First-principles data

Within PBEsol, CuSrSbF (P4/nmm) is found to have an atomic volume of 20 Å3/atom. Within r2SCAN, HfLiCsSe3 (Cmcm) is found to have an atomic volume of 27 Å3/atom. Within r2SCAN, Cs3P7 (P4_1) is found to have an atomic volume of 35 Å3/atom. Co2CuLi6O6F3 (P-31m) was studied in r2SCAN+U, where its atomic volume equals 8 Å3/atom. Within r2SCAN, PbTiTeO6 (P312) is found to have an atomic volume of 14 Å3/atom. PdSrNa3 (Cmcm) was studied in r2SCAN+rVV10, where its atomic volume equals 33 Å3/atom. Within r2SCAN+rVV10, RaNaP (P6_3/mmc) is found to have an atomic volume of 30 Å3/atom. Within PBEsol, SrCaZr2O6 (R3) is found to have an atomic volume of 13 Å3/atom. Within r2SCAN, Ga2Cu3Li (P-3m1) is found to have an atomic volume of 13 Å3/atom. Within PBEsol, Be2Ni3Si3 (R3m) is found to have an atomic volume of 11 Å3/atom. Within r2SCAN, calcium monochloride (P4/nmm) is found to have an atomic volume of 34 Å3/atom. Within PBEsol, PbCuAc (P6_3/mmc) is found to have an atomic volume of 27 Å3/atom. Within r2SCAN+rVV10, CrRbCl3 (C2/m) is found to have an atomic volume of 26 Å3/atom. silver antimony telluride (R-3m) was studied in HSE06+D3, where its atomic volume equals 26 Å3/atom. Measurements on AgSbTe2 (P4/mmm) find a volume of 27.91 Å³/atom (293 K, diffraction). Ga8Pd2Ru6La (I4/mmm) was studied in r2SCAN, where its atomic volume equals 15 Å3/atom. SnSrSeS (I-4m2) was studied in vdW-DF3-opt2, where its atomic volume equals 27 Å3/atom. Within r2SCAN, Th7P8 (Fm-3m) is found to have an atomic volume of 27 Å3/atom. HgMg2 (I4_1/amd) was studied in r2SCAN, where its atomic volume equals 21 Å3/atom. Experiment gives HgMg2 (Pnma) a volume of 21.05 Å³/atom (diffraction). AcCl3 (P63/m) was studied in r2SCANh, where its atomic volume equals 29 Å3/atom. As measured, it has a volume of 28.74 Å³/atom (diffraction). Within HSE06, SnCa3O (R-3m) is found to have an atomic volume of 23 Å3/atom. Measurements on SnCa3O (Pm-3m) find a volume of 22.59 Å³/atom (diffraction). Within r2SCAN, Bi2Ba2O2S3 (C2/m) is found to have an atomic volume of 25 Å3/atom. paraelectric hexagonal GaYO3 was studied in r2SCAN, where its atomic volume equals 12 Å3/atom. Within r2SCAN, hafnium titanate (I-4m2) is found to have an atomic volume of 13 Å3/atom. Pt4PaTh2 (I-42d) was studied in PBE, where its atomic volume equals 23 Å3/atom. Within r2SCAN, Be2RuSi (I4/mmm) is found to have an atomic volume of 11 Å3/atom. Within r2SCAN+rVV10, ZnBe2I4Cl2 (Ibam) is found to have an atomic volume of 33 Å3/atom. Bi2Zn3Au4 (I4/mmm) was studied in r2SCAN+rVV10, where its atomic volume equals 19 Å3/atom. AlS2CN (Pmn2_1) was studied in r2SCAN+rVV10, where its atomic volume equals 19 Å3/atom. MoTi2Li (Fm-3m) was studied in r2SCAN, where its atomic volume equals 15 Å3/atom. Within r2SCAN, Be2RaS3 (Cmcm) is found to have an atomic volume of 21 Å3/atom. Zr2MnRb4Cl12 (R-3m) was studied in r2SCAN+rVV10, where its atomic volume equals 27 Å3/atom. Within r2SCAN, WRu2B5 (P3m1) is found to have an atomic volume of 9 Å3/atom.